DFT results

1. Ti4ZnInN2 (P-6m2), under uniaxial strain of -2% in the [1-100] direction: r²SCAN a-axis length 2.999 Å, c 13.71 Å, ρ 6.147 g/cm³, ⟨d_NN⟩ 2.266 Å, distance from nitrogen to the closest atom in its first coordination shell 2.057 Å, longest N–X distance (X = first-shell neighbor) 2.087 Å
2. BaSi2 (P6/mmm): GGA-PBEsol a-axis length 4.091 Å, c 5.003 Å, ρ 4.431 g/cm³, ⟨d_NN⟩ 2.721 Å [measured: a = 4.39, c = 4.83 Å (diffraction); BaSi2 (orthorhombic BaSi2 type, Pnma): density = 3.54 g/cm³]
3. SrCaMgAsSb (Cmc21): r²SCAN a-axis length 4.498 Å, b-axis length 17.17 Å, c 7.669 Å, ρ 3.911 g/cm³, ⟨d_NN⟩ 2.863 Å
4. SrAl2Te4 (P4/nbm), -2% biaxial strain in the (110) plane: r²SCAN a-axis length 8.351 Å, c 6.604 Å, ρ 4.704 g/cm³, ⟨d_NN⟩ 2.743 Å, distance from strontium to the closest atom in its first coordination shell 3.475 Å, longest Sr–X distance (X = first-shell neighbor) 3.531 Å
5. GeSiCSn (P3m1): r²SCAN a-axis length 3.715 Å, c 6.182 Å, ρ 5.201 g/cm³, ⟨d_NN⟩ 2.102 Å, distance from silicon to the closest atom in its first coordination shell 1.906 Å, longest Si–X distance (X = first-shell neighbor) 1.906 Å
6. MoO3-II (P21/m): r²SCAN+rVV10 a-axis length 3.906 Å, b-axis length 3.677 Å, c 7.074 Å, ρ 4.840 g/cm³, ⟨d_NN⟩ 1.755 Å, conventional unit-cell parameter β 103.6 degrees [measured: a = 3.954, b = 3.687, c = 7.095 Å (on the paper's own axes); MoO3 (molybdite, Pnma): density = 4.71 g/cm³ (299 K, X-ray density)]
7. HfRhPtPd (Pmmm): r²SCAN a-axis length 3.917 Å, b-axis length 3.948 Å, c 4.029 Å, ρ 15.53 g/cm³, ⟨d_NN⟩ 2.781 Å
8. chalcopyrite silver aluminum sulfide: r²SCAN a-axis length 5.723 Å, c 10.34 Å, ρ 3.903 g/cm³, ⟨d_NN⟩ 2.333 Å, distance from silver to the closest atom in its first coordination shell 2.564 Å, longest Ag–X distance (X = first-shell neighbor) 2.564 Å [measured: a = 5.707, c = 10.28 Å (chalcopyrite, 298 K), density = 3.93 g/cm³ (chalcopyrite, 298 K)]
9. Ag2Al2SSe3 (C2): r²SCAN a-axis length 12.23 Å, b-axis length 5.989 Å, c 5.880 Å, ρ 4.723 g/cm³, ⟨d_NN⟩ 2.384 Å, conventional unit-cell parameter β 118.4 degrees
10. ScIr2In (Fm-3m): r²SCAN a-axis length 6.428 Å, ρ 13.61 g/cm³, ⟨d_NN⟩ 2.783 Å
11. NaZr2BiTe2 (R-3m), under 3 GPa: r²SCAN a-axis length 4.145 Å, c 32.20 Å, ρ 6.965 g/cm³, ⟨d_NN⟩ 2.956 Å, distance from sodium to the closest atom in its first coordination shell 3.108 Å, longest Na–X distance (X = first-shell neighbor) 3.108 Å
12. KF2 (R-3m): r²SCAN a-axis length 4.313 Å, c 23.45 Å, ρ 2.034 g/cm³, ⟨d_NN⟩ 2.093 Å
13. ScSBr (C2/m): r²SCAN+D3(BJ) a-axis length 13.30 Å, b-axis length 4.173 Å, c 7.131 Å, ρ 3.108 g/cm³, ⟨d_NN⟩ 2.504 Å, conventional unit-cell parameter β 122.1 degrees
14. Be5Se2Te3 (I-4m2), under 3 GPa: r²SCAN a-axis length 3.823 Å, c 26.84 Å, ρ 4.960 g/cm³, ⟨d_NN⟩ 2.323 Å, distance from beryllium to the closest atom in its first coordination shell 2.261 Å, longest Be–X distance (X = first-shell neighbor) 2.392 Å
15. 3R-NbSe2 (R3m), -1% biaxial strain in the (0001) plane: r²SCAN+D3(BJ) a-axis length 3.424 Å, c 19.22 Å, ρ 6.403 g/cm³, ⟨d_NN⟩ 2.589 Å, distance from niobium to the closest atom in its first coordination shell 2.588 Å, longest Nb–X distance (X = first-shell neighbor) 2.592 Å [measured: unstrained NbSe2 (3R, R3m): a = 3.45, c = 18.88 Å (phase reported at Nb excess x about 0.11); unstrained NbSe2 (P63/mmc): density = 6.3 g/cm³]
16. MgCd2S2Se (Imm2): r²SCAN a-axis length 4.170 Å, b-axis length 4.183 Å, c 17.61 Å, ρ 4.242 g/cm³, ⟨d_NN⟩ 2.523 Å